{"compound": "La3N3O4Ti2", "space_group": "Immm, No. 71", "method": "MACE-MPA-0 (machine-learned potential)", "volume [Å³/atom]": 13.4}
{"compound": "L10 AlTi", "method": "MACE-MPA-0 (machine-learned potential)", "volume [Å³/atom]": 16.1}
{"compound": "Hf2IrNbO8", "space_group": "Cmm2, No. 35", "method": "LDA", "volume [Å³/atom]": 11.6}
{"compound": "GeSi7", "space_group": "R3", "method": "PBEsol", "volume [Å³/atom]": 18.3}
{"compound": "CoFe6Pt", "space_group": "P4/mmm, No. 123", "system": "(100) biaxial strain, ε = -0.8%", "method": "PET-OMat-S (machine-learned potential)", "volume [Å³/atom]": 12.2}
{"compound": "layered Cs3I9Sb2", "system": "(0001) biaxial strain, ε = +2.4%", "lab value": "unstrained Cs3I9Sb2 (P-3m1): volume = 46.04 Å³/atom (diffraction)", "method": "SevenNet-l3i5 (machine-learned potential)", "volume [Å³/atom]": 52.2}
{"compound": "ordered Hf0.5Ti0.5O2", "space_group": "P-42_1m, No. 113", "system": "(110) biaxial strain, ε = -0.8%", "method": "PBE", "volume [Å³/atom]": 11.6}
{"compound": "Sc4InN5", "space_group": "R-3m", "method": "r²SCAN", "volume [Å³/atom]": 11.7}
{"compound": "Fe3AlGe", "space_group": "Pm-3m", "method": "PBEsol", "volume [Å³/atom]": 15.6}
{"compound": "GeSi5W3", "space_group": "Fmm2, No. 42", "system": "(001) biaxial strain, ε = +4.5%", "method": "PBEsol", "volume [Å³/atom]": 14.7}
{"compound": "LiZn3", "space_group": "Fm-3m, No. 225", "method": "PBE", "volume [Å³/atom]": 14.3}
{"compound": "MnS", "space_group": "R-3m, No. 166", "system": "(10-10) biaxial strain, ε = +1.5%", "lab value": "unstrained MnS (F-43m): volume = 21.95 Å³/atom (diffraction)", "method": "CHGNet 0.3.0 (machine-learned potential)", "volume [Å³/atom]": 17.5}
{"compound": "forsterite (Mg2O4Si)", "space_group": "Pnma, No. 62", "system": "pressure: 5 GPa", "lab value": "Mg2O4Si (Pnma) at ambient pressure: volume = 10.36 Å³/atom (295 K, diffraction)", "method": "PET-OMat-S+D3(BJ) (machine-learned potential)", "volume [Å³/atom]": 10.0}
{"compound": "Ga2TeSe", "space_group": "P-6m2", "method": "MACE-MPA-0+D3(BJ) (machine-learned potential)", "volume [Å³/atom]": 27.0}
{"compound": "Ge2HfO6Zr", "space_group": "P4/mmm, No. 123", "method": "LDA", "volume [Å³/atom]": 13.2}
{"compound": "wurtzite CdS", "space_group": "P6_3mc, No. 186", "lab value": "volume = 25.12 Å³/atom (diffraction)", "method": "LDA", "volume [Å³/atom]": 23.8}
{"compound": "Ge", "space_group": "P43212", "system": "-1.2% uniaxial strain along [110]", "lab value": "unstrained Ge (P43212): volume = 20.45 Å³/atom (diffraction)", "method": "GFN1-xTB (tight binding)", "volume [Å³/atom]": 22.3}
{"compound": "AsIn3NP", "space_group": "P3m1, No. 156", "method": "LDA", "volume [Å³/atom]": 22.3}
{"compound": "GaInO6Y2", "space_group": "P-6m2, No. 187", "system": "pressure: 4 GPa", "method": "PBEsol", "volume [Å³/atom]": 12.8}
{"compound": "C5Ge2Si5", "space_group": "Cm, No. 8", "system": "pressure: 12 GPa", "method": "SevenNet-0 (machine-learned potential)", "remark": "doubtful: it relaxed to a cell whose proportions differ from the given one's by over 8%", "volume [Å³/atom]": 12.5}
{"compound": "Mg2NiCu", "space_group": "P63mc", "method": "PBE", "volume [Å³/atom]": 15.7}
{"compound": "NbWS2Se2", "space_group": "P-6m2", "system": "+1% biaxial strain in the (0001) plane", "method": "PBE+D3(BJ)", "volume [Å³/atom]": 19.5}
{"compound": "ZrOSe", "space_group": "P4/nmm", "method": "r²SCAN", "volume [Å³/atom]": 15.0}
{"compound": "ordered Pt2Ge0.5Si0.5", "space_group": "P-6m2, No. 187", "method": "PET-OMat-S (machine-learned potential)", "volume [Å³/atom]": 15.6}